First-principles data

Crystal & Symmetry & System & expt. & Method & Remark & Result \\
\hline
zincblende gallium mononitride & - & +1% (110) biaxial strain & unstrained GaN (zincblende, F-43m): band gap 3.3 eV (0 K) & DFT (PBE) & - & theoretical band gap 1.61 eV \\
ZrSnS₄ & - & two-dimensional structure & - & hybrid DFT (HSE06) & - & theoretical smallest direct gap 1.840 eV \\
HfSiC₂ & #160 & uniaxially strained by +0.5% along [11̄00] & - & DFT (PBE) & doubtful & hole mass (harmonic mean over directions) 1.127 m_e \\
ordered Mg₀.₇₅Zn₀.₂₅O & #47 & - & - & HSE06@PBE & - & theoretical smallest direct gap 5.133 eV \\
lithium zinc thiophosphate & #82 & -3% (001) biaxial strain & unstrained LiZnPS4 (I-4): volume 20.96 Å³/atom (diffraction) & DFT-LDA & - & volume 19.5 Å³ per atom \\
ErHgSn & #216 & - & - & DFT (PBEsol) & - & volume 26.7 Å³ per atom \\
titanium disulphide & - & two-dimensional structure & - & DFT (r2SCAN) & - & ionization potential 6.12 eV \\
LaB₂C₂ & #127 & - & - & DFT (PBEsol) & - & density of states within about 0.2 eV of the Fermi level 0.194 states/eV per atom \\